Calculated properties

Mg2ZnO3 (I4/mmm, No. 139), at 4 GPa by SCAN+rVV10 => cell volume per atom 9.1 A^3/atom
MgHgZn2O4 (P3m1, No. 156) by DFT (PBEsol) => cell volume per atom 13.0 A^3/atom
L12 Pt3Al by DFT-LDA => cell volume per atom 14.2 A^3/atom
MgZnSeS (P1, No. 1), (001) in-plane biaxial strain of +1.2% by DFT (PBEsol) => cell volume per atom 22.2 A^3/atom
V3C2N (Immm, No. 71) by HSE06 hybrid DFT => cell volume per atom 8.6 A^3/atom
Ta2RuAl3 (R-3m, No. 166) by rev-vdW-DF2 => cell volume per atom 15.4 A^3/atom
SrCa2Ga4 (Immm, No. 71) by r2SCAN+D4 => cell volume per atom 25.8 A^3/atom
Ta2GaC MAX phase (P63/mmc, No. 194), (0001) in-plane biaxial strain of -2.4% by HISS+SOC => cell volume per atom 13.6 A^3/atom
Pt2CuZn (Cmmm, No. 65) by DFT-LDA => cell volume per atom 13.3 A^3/atom
Ta2Ru3Al (P4/mmm, No. 123) by SevenNet-l3i5 (machine-learned potential) => cell volume per atom 15.2 A^3/atom
CuSc2O (R3m, No. 160), (0001) in-plane biaxial strain of -3% by r2SCAN meta-GGA => cell volume per atom 14.0 A^3/atom
chalcopyrite copper indium telluride, uniaxial strain ε = -2% along [100] by r2SCAN+SOC => cell volume per atom 30.2 A^3/atom; vs experiment: unstrained CuInTe2 (I-42d): volume = 29.33 Å³/atom (diffraction)
Cd3PbSTe3 (P3m1, No. 156) by BEEF-vdW => cell volume per atom 37.0 A^3/atom
zincblende cadmium sulfide, uniaxial strain ε = +2% along [110] by r2SCAN meta-GGA => cell volume per atom 25.6 A^3/atom; vs experiment: unstrained CdS (F-43m): volume = 24.81 Å³/atom (diffraction)
CoAl2 (Fm-3m, No. 225) by DFT-LDA => cell volume per atom 14.2 A^3/atom
Hf6NbCr2In3 (Cmmm, No. 65) by MACE-MPA-0 (machine-learned potential) => cell volume per atom 19.8 A^3/atom